{"compound": "zinc-blende GaN", "space_group": "F-43m", "method": "OFR2", "lattice constant a [Å]": 4.509, "lab value": "a = 4.5 Å (cubic)"}
{"compound": "cubic caesium silver bismuth chloride", "method": "HSE06", "lattice constant a [Å]": 10.925, "lab value": "a = 10.777 Å (double perovskite)"}
{"compound": "strontium lithium aluminum nitride (LiSrAl3N4)", "space_group": "P-1", "method": "HSEsol", "lattice constant a [Å]": 5.796, "b lattice parameter [Å]": 7.418, "lattice constant c [Å]": 9.847, "interaxial angle alpha [degrees]": 83.61, "lattice angle β [degrees]": 76.82, "unit cell angle ∠(a, b) [degrees]": 79.58}
{"compound": "gupeiite (triiron silicide)", "method": "rev-vdW-DF2", "lattice constant a [Å]": 5.571, "lab value": "a = 5.67 Å (gupeiite)"}
{"compound": "La4InSbS9", "space_group": "P4_12_12", "method": "revPBE", "lattice constant a [Å]": 10.517, "lattice constant c [Å]": 28.637, "lab value": "a = 10.273, c = 28.312 Å (293 K, diffraction)"}
{"compound": "Heusler Ni2VSn", "space_group": "Fm-3m", "method": "PBEsol", "lattice constant a [Å]": 5.962, "lab value": "a = 6.04 Å (L2_1)"}
{"compound": "RbInS2", "space_group": "C2/c", "method": "r2SCAN", "lattice constant a [Å]": 11.192, "b lattice parameter [Å]": 11.192, "lattice constant c [Å]": 15.739, "lattice angle β [degrees]": 100.24, "lab value": "a = 11.065, b = 11.064, c = 15.58 Å (single crystal, 153 K, single-crystal X-ray diffraction, on the paper's own axes)"}
{"compound": "SCOC (Sr2CuO2Cl2)", "space_group": "I4/mmm", "method": "r2SCAN+rVV10", "lattice constant a [Å]": 3.947, "lattice constant c [Å]": 15.573, "lab value": "a = 3.972, c = 15.613 Å (K2NiF4-type body-centred tetragonal, 300 K, neutron diffraction)"}
{"compound": "skutterudite EuOs4Sb12", "method": "BLYP", "lattice constant a [Å]": 9.634, "lab value": "a = 9.319 Å (filled skutterudite)"}
{"compound": "2MC-Sb5O7I", "method": "PBEsol", "remark": "it relaxed far from the starting structure", "lattice constant a [Å]": 6.727, "b lattice parameter [Å]": 12.603, "lattice constant c [Å]": 13.386, "lattice angle β [degrees]": 121.30}
{"compound": "KIn(TeO3)2", "space_group": "Pnma", "method": "optB86b-vdW", "lattice constant a [Å]": 13.223, "b lattice parameter [Å]": 5.905, "lattice constant c [Å]": 8.142, "lab value": "a = 13.304, b = 5.834, c = 8.251 Å (298 K, diffraction, on the paper's own axes)"}
{"compound": "beryllium hexaaluminate (BeAl6O10)", "space_group": "P2_1/c", "method": "PBE+D3", "lattice constant a [Å]": 8.953, "b lattice parameter [Å]": 13.870, "lattice constant c [Å]": 9.586, "lattice angle β [degrees]": 90.03}